DFT results

InScO3 (space group C2/m), at 5 GPa
functional: SevenNet-0 (machine-learned potential)
atomic volume: 13 Å3/atom

halite (NaCl)
functional: LDA
atomic volume: 21 Å3/atom
measured: volume 21.99 Å³/atom (293 K, diffraction)

wurtzite ZnO (space group P63mc)
functional: r²SCAN
atomic volume: 12 Å3/atom
measured: volume 11.80 Å³/atom (diffraction)

orthorhombic KFeCl3 (space group Pnma), -1.5% biaxial strain in the (010) plane
functional: MACE-MPA-0 (machine-learned potential)
atomic volume: 25 Å3/atom
measured: unstrained KFeCl3 (Pnma): volume 23.70 Å³/atom (diffraction)

NbMoCSi (space group P3m1)
functional: GGA-PBEsol
atomic volume: 13 Å3/atom

rock-salt HgTe
functional: LDA
atomic volume: 26 Å3/atom
measured: HgTe (F-43m): volume 33.50 Å³/atom (diffraction)

tetragonal GeSiS4 (space group I-4), +1.2% uniaxial strain along [110]
functional: WC
atomic volume: 23 Å3/atom

Ga4As3Bi (space group Pmm2)
functional: CHGNet 0.3.0 (machine-learned potential)
atomic volume: 26 Å3/atom

monoclinic ZrHf3Si4 (space group Pc)
functional: MACE-MPA-0 (machine-learned potential)
atomic volume: 17 Å3/atom

trigonal Cd2SSe (space group P3m1)
functional: GGA-PBE
atomic volume: 28 Å3/atom

trigonal LaIn2N3 (space group P-3m1), P3m1 order with 17% unlike pairs
functional: r²SCAN+SOC
atomic volume: 14 Å3/atom

FeNiB (space group Ima2)
functional: PET-OMat-S (machine-learned potential)
atomic volume: 9 Å3/atom